Computed values

Q: What does vdW-DF3-opt2 give for Bi$_{2}$OSe$_{2}$ (P4/nmm, no. 129)?
A: The magnetic moment per atom is 0.00 μ_B/atom.

Task: estimate the r2SCAN result for a neutral Sc monovacancy in calcite-type scandium borate (Sc-rich).
Answer: formation energy 15.57 eV

Q: What does r2SCAN give for Mg$_{16}$Cr$_{7}$WN$_{24}$ (Pm, no. 6) (remark: the magnetic order is undecided)?
A: The magnetic moment per atom is 0.17 μ_B/atom.

Q: What does HSE06 give for danburite (CaSi$_{2}$B$_{2}$O$_{8}$)?
A: The calculated band-gap energy is 7.68 eV.

Task: estimate the r²SCAN+rVV10 result for CuNb$_{2}$Te$_{4}$ (Pm, no. 6).
Answer: surface energy of the most stable facet and termination 0.66 J m⁻²

Task: estimate the HSE06, as a correction to r²SCAN result for the (10-10) surface of 2H-CuAlO2 (P63/mmc).
Answer: E$_{vac}$ − E$_{C}$ (HSE06) 2.51 eV and HSE06 ionisation potential (IP) for the lowest-energy facet 6.00 eV

Task: estimate the r2SCAN result for a (31$\bar{1}$)-oriented surface of Mg$_{2}$RhSi$_{2}$ (C2/m, no. 12).
Answer: work function φ 4.12 eV

Q: What does r2SCAN give for rock-salt gadolinium monoxide?
A: The G is 84 GPa and the Young's modulus is 213 GPa.

Q: What does r2SCAN give for SrInN (P4/nmm, no. 129)?
A: The incompressibility is 64 GPa.

Task: estimate the r2SCAN result for HgCdTe2 (I-42d).
Answer: G 14 GPa and Young's modulus 37 GPa

Q: What does r2SCAN give for a (10$\bar{1}$4)-oriented surface of Ta$_{2}$Mo$_{5}$ (R$\bar{3}$m, no. 166)?
A: The work function φ is 4.18 eV.

Q: What does r2SCAN give for a (011)-oriented surface of Ca$_{4}$ZrN$_{4}$ (P$\bar{1}$, no. 2)?
A: The surface energy is 1.16 J m⁻².

Q: What does HSE06 give for CuGaTeSe (I2$_{1}$2$_{1}$2$_{1}$, no. 24)?
A: The calculated lowest direct bandgap is 1.23 eV.
In the lab, CuGaTeSe (I-42d) shows a band gap of 1.5 eV (film, optical transmittance and reflectance).

Task: estimate the r2SCAN result for a (201)-oriented surface of Nb$_{2}$ReB$_{2}$ (P4/mbm, no. 127).
Answer: surface energy 3.11 J m⁻²

Q: What does r²SCANh give for Sc$_{4}$ZrN$_{4}$ (R$\bar{3}$m, no. 166)?
A: The magnetic moment per atom is 0.00 μ_B/atom.

Task: estimate the r2SCAN result for a (001)-oriented surface of TaCu$_{3}$ (P4/mmm, no. 123).
Answer: H$_{2}$O adsorption energy using the regularized-restored SCAN (r²SCAN) functional -0.44 eV, NH$_{3}$ adsorption energy using the regularized-restored SCAN (r²SCAN) functional -0.69 eV and r2SCAN adsorption energy difference (H$_{2}$O minus NH$_{3}$) 0.252 eV